Calculated properties

cubic Ru2GaGe (Fm-3m); DFT (PBEsol); volume: 13.4 Å³/atom
rhombohedral TiSn2S3Se3 (R3); rVV10; volume: 24.4 Å³/atom
NbPt2 (Immm), +2% uniaxial strain along [010]; HISS; volume: 15.6 Å³/atom [experiment: unstrained NbPt2 (Immm): volume 15.60 Å³/atom (diffraction)]
orthorhombic Ti2VSi2Ge (Cmmm); DFT (PBEsol); volume: 14.0 Å³/atom
Ca3VO4 (Cmmm); PET-OMat-S (machine-learned potential) (remark: not the ground state); volume: 13.2 Å³/atom
orthorhombic TiSiC2 (Pmc21); r2SCAN meta-GGA; volume: 11.5 Å³/atom
triclinic KScTeSe (P1); r2SCAN meta-GGA; volume: 29.4 Å³/atom
15R-SiC (R3m), -0.8% biaxial strain in the (11-20) plane; DFT (PBEsol); volume: 10.2 Å³/atom [experiment: unstrained SiC (P3m1): volume 10.33 Å³/atom (diffraction)]